First-principles data

When θ-TaN (P-6m2) (no spin) is calculated with r2SCAN, the G-modulus is 258 GPa and the Young's modulus is 625 GPa. Experimentally, TaN (ε, P-62m) has a Young's modulus of 575.65 GPa (293 K). We ran r2SCAN on monoclinic ZnNbF6 (P2_1) and found that its formation energy per atom is -2.95 eV atom⁻¹. We ran r2SCAN+U+rVV10 on monoclinic TiSbCO5 (C2/m) and found that its ρ is 3.80 g/cc and its energy relative to competing phases is 74 meV per atom. We ran r2SCAN+rVV10 on AlPO4-34 (R-3) and found that its volume per atom is 22.8 A^3/atom. As measured, AlPO4 (P3121) has a volume of 12.89 Å³/atom (diffraction). We ran r2SCAN on monoclinic Sc5Ge2 (C2/c) and found that its ρ is 4.03 g/cc, its energy relative to competing phases is 59 meV per atom, its cohesive energy is 4.63 eV atom⁻¹ and its N(EF) is 0.58 per eV per atom. We ran r2SCAN+rVV10 on NaLi3Ca3B21AsF (P4/mmm) and found that its volume per atom is 10.7 A^3/atom. When orthorhombic Cd3TeSe2 (Imm2) is calculated with r2SCAN+rVV10, the volume per atom is 30.3 A^3/atom. We ran r2SCAN on a (21-31) slab of rhombohedral Co3CuBeSi3 (R3) (non-spin-polarized) and found that its surface energy per unit area is 2.24 J/m2. We ran r2SCAN on rhombohedral Mn3CoGe4 (R3) and found that its highest magnetic moment on any atom is 2.88 μB, its saturation magnetization is 0.90 T, its magnitude of the spin polarization at the Fermi level is 8 % and its energy of the lowest non-ferromagnetic order relative to the ferromagnetic state is 18 meV per magnetic atom. When orthorhombic Co2IrO4 (Imma) is calculated with r2SCAN+U (remark: the magnetic order is undecided), the net spin moment is 0.00 μ_B/atom. We ran r2SCAN on monoclinic Y2MnCoSi2 (P2_1/m) and found that its highest magnetic moment on any atom is 3.66 μB, its saturation magnetization is 0.00 T, its magnitude of the spin polarization at the Fermi level is 0.00 % and its energy of the lowest non-ferromagnetic order relative to the ferromagnetic state is -39 meV per magnetic atom. When trigonal WRe3C2 (P-3m1) is calculated with r2SCAN, the net spin moment is 0.00 μ_B/atom.